First-principles data

hybrid DFT (HSE06) predicts that orthorhombic perovskite SmFeO3 has an enthalpy of formation of -2.7 eV atom⁻¹. Experimentally, it has a formation enthalpy of -1355 kJ/mol, or -2.809 eV/atom (298.15 K, solid-state electrochemical cells and DSC).

r²SCAN+rVV10 gives KAg2BS3 (space group Pmmn, No. 59) (gap: HSE06, wavelength: 589, thickness: 500) a theoretical Kane energy parameter of the lowest vertical band-to-band transition of 0.00 eV.

DFT (r2SCAN) gives LiCrMoCl7 (space group Pc, No. 7) a maximum local moment m_max of 2.68 Bohr magnetons, a net magnetization of 0.13 T and an energy of the lowest non-ferromagnetic order relative to the ferromagnetic state of -92.6 meV per magnetic atom.

hybrid DFT (HSE06) gives RbInW2O8 (space group P-3m1, No. 164) a theoretical minimum direct band gap of 6.43 eV, a ρ of 4.94 g cm⁻³ and an energy above the convex hull of competing phases of -26 meV atom⁻¹.

DFT (PBE) gives CuGaBr4 (space group P-42c, No. 112) a ρ of 3.91 g cm⁻³, an energy above the convex hull of competing phases of -34 meV atom⁻¹ and an atomisation energy per atom of 2.62 eV atom⁻¹.

r²SCAN+U+rVV10 predicts that Cs2Mn3Cl8 (space group C2/m, No. 12) has a bulk modulus of 22 GPa.

DFT (PBE) predicts that Li3Si (space group C2/m, No. 12) has a V/N of 17 A^3/atom.

DFT (PBE) gives MnTi2O4 (space group Fd-3m) a ρ of 4.52 g cm⁻³, an energy above the convex hull of competing phases of 162 meV atom⁻¹, an atomisation energy per atom of 6.31 eV atom⁻¹ and a Fermi-level density of states of 0.46 per eV per atom. When it is measured, the density is 4.37 g/cm³ (spinel, pycnometry).

DFT (r2SCAN) predicts that FeGa2 (space group I4/mmm, No. 139) has a theoretical band gap of 0.0 eV.

r²SCANh predicts that Cs3AuO (space group Pm-3m, No. 221) has an enthalpy of formation of -0.8 eV atom⁻¹.

DFT (r2SCAN) gives Cs2NaCeBr6 (space group Fm-3m, No. 225) a maximum local moment m_max of 1.01 Bohr magnetons, a net magnetization of 0.03 T and an energy of the lowest non-ferromagnetic order relative to the ferromagnetic state of 0.0 meV per magnetic atom.

DFT (r2SCAN) predicts that DyMo6S8 Chevrel phase has a V/N of 18 A^3/atom.

PBEsol with the coupling to phonons gives LiRu2Si (space group Fm-3m, No. 225) a Sommerfeld constant γ of 14.35 mJ/(mol K²).

r²SCAN+U+rVV10 gives Cu2MnI4 (space group I-42m, No. 121) a theoretical band gap of 2.3 eV.

r²SCAN+U gives Sr4FeO5 (space group Pmmn, No. 59) a ρ of 5.03 g cm⁻³.

hybrid DFT (HSE06) gives Lu4Hf3N4S6 (space group Pm, No. 6) an enthalpy of formation of -2.0 eV atom⁻¹.